Calculations on Cu2ZnGeTe2S2 (P1) with r²SCAN yield a cell volume per atom of 22.5 Å³/atom.
With r²SCAN, we obtain for W₂Y₂O₇ (R3m) a cell volume per atom of 12.2 Å³/atom.
With r²SCAN, we obtain for ThZr3N (Pmn21) a cell volume per atom of 21.5 Å³/atom.
With r²SCAN, we obtain for Cd3TeSe2 (Imm2) a cell volume per atom of 30.8 Å³/atom.
With r2SCAN+U+rVV10, we obtain for Mo₇VBr₁₆Cl₈ (Cm) a cell volume per atom of 28.4 Å³/atom.
Calculations on SnPdCe (P-62m) with r²SCAN yield a cell volume per atom of 23.4 Å³/atom. In the lab, SnPdCe (Pnma) shows a volume of 23.61 Å³/atom (diffraction).
With r²SCAN, we obtain for Mn6Fe7 (C2/m) a cell volume per atom of 12.5 Å³/atom.
With r²SCAN, we obtain for WMnYKO₆ (P2₁) a cell volume per atom of 12.5 Å³/atom.
With r²SCAN, we obtain for Sn₂CdMgAs₄ (I-4) a cell volume per atom of 28.0 Å³/atom.
With r²SCAN, we obtain for NbPrNaKO₅ (P4/nmm) a cell volume per atom of 15.2 Å³/atom.
With HSE, we obtain for Ga₁₆ScLa₁₅O₄₈ (R32) a cell volume per atom of 11.7 Å³/atom.
With HSE, we obtain for Ti₁₂Zr₃HfBa₁₆O₄₈ (I4mm) a cell volume per atom of 13.2 Å³/atom.
With r²SCAN, we obtain for VRh2Be (Fm-3m) a cell volume per atom of 12.3 Å³/atom.
Calculations on Sn₁₆Cu₄₇Ni (Cm) with r²SCAN yield a cell volume per atom of 14.0 Å³/atom.
With r²SCAN, we obtain for Ag4VO4 (I-4) a cell volume per atom of 14.8 Å³/atom.
Calculations on Co₂Fe₇ (P-3m1) with r²SCAN yield a cell volume per atom of 11.5 Å³/atom.